DFT results

With HSE06, we obtain for NaCa2C3H (P4/mbm) a theoretical least direct gap of 2.58 eV and a theoretical band gap with spin-orbit coupling of 2.06 eV. With HSE06, we obtain for Ca2MgSi2O7 (P-421m) a theoretical least direct gap of 6.77 eV and a theoretical band gap with spin-orbit coupling of 6.28 eV. In experiments on Ca2MgSi2O7 (P-421m), the optical gap is 7.0 eV (roughly, between 10 K and room temperature, from the excitation spectra of Eu²⁺). With r2SCAN+U, we obtain for NaAgCuF6 (P42nm) a theoretical least direct gap of 0.48 eV. With r2SCAN+rVV10, we obtain for RbKSnSeS2 (P-1) a theoretical least direct gap of 2.52 eV and a theoretical band gap with spin-orbit coupling of 2.40 eV. With HSE06, we obtain for Ag2CuCdCl6 (P1) a theoretical least direct gap of 2.01 eV. Calculations on Ba2CrSe3 (Pnma) with HSE06 yield a theoretical least direct gap of 1.31 eV. Calculations on C8H10N6O2 (P21/c) with HSE06 yield a theoretical least direct gap of 3.69 eV and a theoretical band gap with spin-orbit coupling of 3.68 eV. With GW (G0W0@r2SCAN), we obtain for Zn2Ta2O7 (C2/m) a theoretical least direct gap of 5.85 eV, a quasiparticle weight at valence top of 0.77, a quasiparticle weight at conduction bottom of 0.82, a theoretical band gap with spin-orbit coupling of 5.73 eV and a theoretical least direct gap with spin-orbit coupling of 5.84 eV. With HSE06, we obtain for SrPt(PO4)2 (C2/c) a theoretical least direct gap of 3.77 eV, a theoretical band gap with spin-orbit coupling of 3.55 eV and a theoretical least direct gap with spin-orbit coupling of 3.80 eV. With HSE06, we obtain for CaWN3 (C2/m) a theoretical least direct gap of 1.48 eV, a theoretical band gap with spin-orbit coupling of 1.44 eV and a theoretical least direct gap with spin-orbit coupling of 1.47 eV. Calculations on RbNaCu2F8 (I-4) with HSE06 yield a theoretical least direct gap of 3.73 eV and a theoretical band gap with spin-orbit coupling of 3.55 eV. With HSE06, we obtain for EuCN2 (Pnma) a theoretical least direct gap of 2.50 eV. Calculations on Ca2PbPtO6 (P21/c) with r2SCAN yield a theoretical least direct gap of 1.04 eV and a theoretical band gap with spin-orbit coupling of 0.91 eV. With HSE06, we obtain for FrK2VO4 (I-42m) a theoretical least direct gap of 5.25 eV and a theoretical band gap with spin-orbit coupling of 5.18 eV. Calculations on In2CrPuO8 (Cmmm) with r2SCAN yield a theoretical least direct gap of 0.42 eV and a theoretical band gap with spin-orbit coupling of 0.12 eV. Calculations on Na4CuAuP2 (C2/m) with HSE06 yield a theoretical least direct gap of 1.14 eV, a theoretical band gap with spin-orbit coupling of 0.99 eV and a theoretical least direct gap with spin-orbit coupling of 1.10 eV.